Calculated properties

| compound | space group | case | functional | remark | volume [A^3/atom] | lab value |
|---|---|---|---|---|---|---|
| cubic GeTe | F-43m, no. 216 | - | rev-vdW-DF2 | - | 38 | GeTe (Fm-3m): volume = 27.27 Å³/atom (diffraction) |
| orthorhombic AlBNSb | Pmm2, no. 25 | at 1.5 GPa | PBE+D3(BJ) | - | 15 | - |
| Ta5Ge3 | I4/mcm | -0.5% uniaxial strain along [110] | DFT (PBE) | - | 17 | - |
| rock-salt ZrN | Fm-3m | - | DFT (PBE) | - | 12 | volume = 11.99 Å³/atom (diffraction) |
| rhombohedral Ga3Al2P5 | R3m, no. 160 | - | SevenNet-0 (machine-learned potential) | - | 21 | - |
| Cd5S3SeTe | Imm2 | - | vdW-DF | - | 30 | - |
| GeFe2O4 | Fd-3m | at 3 GPa | DFT (r2SCAN) | - | 10 | GeFe2O4 (Fd-3m) at ambient pressure: volume = 10.63 Å³/atom (diffraction) |
| cubic Ba2ZrTiO6 | Fm-3m, no. 225 | +0.5% axial strain in the [110] direction | DFT (PBEsol) | - | 14 | - |
| GaSb | P6/mmm | - | DFT (r2SCAN) | - | 24 | - |
| orthorhombic Sn2GeSi5 | Cmm2, no. 35 | - | DFT (PBE) | - | 24 | - |
| rhombohedral Bi2Sb2Se3Te3 | R3m, no. 160 | -2% (0001) biaxial strain | PBE+D3(BJ) | - | 29 | - |
| hexagonal TiMoS4 | P-6m2, no. 187 | - | GFN1-xTB (tight binding) | doubtful: it relaxed to a cell whose proportions differ from the given one's by over 8% | 18 | - |
| rutile-type SiO2 | - | - | non-SCC DFTB (tight binding) | - | 7 | volume = 7.75 Å³/atom (diffraction) |
| rhombohedral Mg3ZnS4 | R-3m, no. 166 | - | rev-vdW-DF2 | - | 18 | - |
| tetragonal Al3As2Sb | I-4m2, no. 119 | -2% (001) biaxial strain | DFT (PBE) | - | 25 | - |
| orthorhombic Ca6SiGeO2 | Imm2, no. 44 | - | DFT (PBE) | - | 21 | - |